At the HSE06@PBE level, a nanosheet of rhombohedral Ga2TeSe in R3m, rhombohedral (4 layers) shows a computed minimum direct band gap of 0.882 eV. In the lab, GaTe0.5Se0.5 (alloy, monoclinic, C2/m) shows a band gap of 1.8 eV (nanostructure, photoluminescence).

At the PBE+D3 level, hexagonal Zn2SSe in P6_3mc, hexagonal (remark: doubtful: it includes the strain energy of another functional's geometry) shows an enthalpy of formation of -0.78 eV atom⁻¹.

According to r2SCAN+rVV10, a nanosheet of tungstenite (WS2) in P6_3/mmc, hexagonal (4 layers) has an electron affinity χ of 4.12 eV. As measured, WS2 (R3m) has an electron affinity of 3.62 eV (film, 1 layer, inverse photoemission with UPS).

According to MS2, neutral V_F (site 4 of 4) in a sheet of BaPbSn2F8 (24-atom cell) has a total spin moment per cell of 1 Bohr magnetons and a maximum site-projected spin moment of 0.231 Bohr magnetons.